{"formula": "YGaAl2N4", "sg": "C2/m", "xc": "r²SCAN+rVV10", "directional harmonic mean hole mass ⟨1/mh*⟩⁻¹ [m_0]": 0.486}
{"formula": "CaCoF5", "sg": "C2/m", "case": "-1% biaxial strain in the (001) plane", "xc": "r2SCAN", "first-shell Co bond distance (max.) [Å]": 1.937, "lattice strain perpendicular to the (001) planes [%]": 0.129}
{"formula": "Ta₃Nb₂CrC₆", "sg": "P3m1", "xc": "PET-OMat-S (machine-learned potential)", "K0 [GPa]": 274}
{"formula": "Cu₃BiO₄", "sg": "P6₃/mmc", "xc": "rev-vdW-DF2", "remark": "doubtful", "spin polarization near the Fermi level [%]": -29.99}
{"formula": "CsNaTa2O6", "sg": "Amm2", "xc": "vdW-DF-C09", "remark": "doubtful: it includes the strain energy of another functional's geometry", "formation energy [eV atom⁻¹]": -2.9}
{"formula": "NaHg₂GaS₄", "sg": "I-42m", "case": "(001) in-plane biaxial strain of +2.25%", "xc": "revTPSS", "CBM effective mass [m_0]": 0.12}
{"formula": "C6H2Cl4", "sg": "P21/c", "xc": "HSE06+D3(BJ)", "CBM effective mass [m_0]": 1.98}
{"formula": "Co₃AuSn₆", "sg": "R-3m", "xc": "r2SCAN", "formation energy [eV atom⁻¹]": 0.0}
{"formula": "Cs2InBiBr6", "sg": "Fm-3m", "xc": "r2SCAN", "CBM effective mass [m_0]": 0.16}
{"formula": "C₄H₅NO₃", "sg": "P2₁2₁2₁", "case": "P = 2 GPa", "xc": "rVV10", "atomic volume [Å³/atom]": 8, "experiment": "C4H5NO3 (P212121) at ambient pressure: volume 9.41 Å³/atom (133 K, diffraction)"}
{"formula": "ordered CdSe₀.₂Te₀.₈", "sg": "I-4m2", "xc": "MACE-MPA-0 (machine-learned potential)", "remark": "without LO-TO splitting", "top zone-centre optical mode [cm^-1]": 170}
{"formula": "LaYAl₂O₆", "sg": "Imm2", "case": "ε = +1.6% along [100], all other strain components zero", "xc": "PBEsol", "elastic strain energy [meV per atom]": 2.818, "uniaxial stress (tension positive) [GPa]": 5.722}